Computed values

Compound & Symmetry & Functional & Volume [Å³ per atom] & observed \\
\hline
thallium cerium neptunium sulfide (Tl$_3$CeNp$_2$S$_6$) & C2/m & r2SCAN+rVV10 & 27.4 & - \\
C$_7$H$_9$FO$_3$ & P2$_1$2$_1$2$_1$ & r2SCAN+rVV10 & 9.0 & - \\
lithium nickel platinum oxide (LiNiPt$_2$O$_6$) & C2/m & r2SCAN+U & 11.5 & - \\
Cm2TeI2 & R-3m & r2SCAN+rVV10 & 35.1 & - \\
Sm-Co-Ga compound Sm$_4$Co$_3$Ga$_{16}$ & P4/mmm & DFT (r2SCAN) & 17.6 & volume 17.81 Å³/atom (293 K, diffraction) \\
Ca8Ni2Ag & P-1 & DFT (r2SCAN) & 31.6 & - \\
C$_2$H$_{18}$N$_{18}$ & P$\bar{1}$ & r2SCAN+rVV10 & 8.3 & volume 8.80 Å³/atom (193 K, diffraction) \\
lead uranium vanadium oxide (PbUV$_2$O$_9$) & P2$_1$/c & DFT (r2SCAN) & 15.2 & - \\
neptunium tin sulfide (NpSn$_2$S$_4$) & Cmmm & r2SCAN+rVV10 & 27.1 & - \\
K2Be2F7 & C2/m & DFT (r2SCAN) & 13.6 & - \\
NdMn4Al8 & I4/mmm & DFT (r2SCAN) & 15.9 & - \\
cesium potassium plutonium oxide (Cs$_2$KPuO$_5$) & Immm & r2SCAN+U & 20.8 & - \\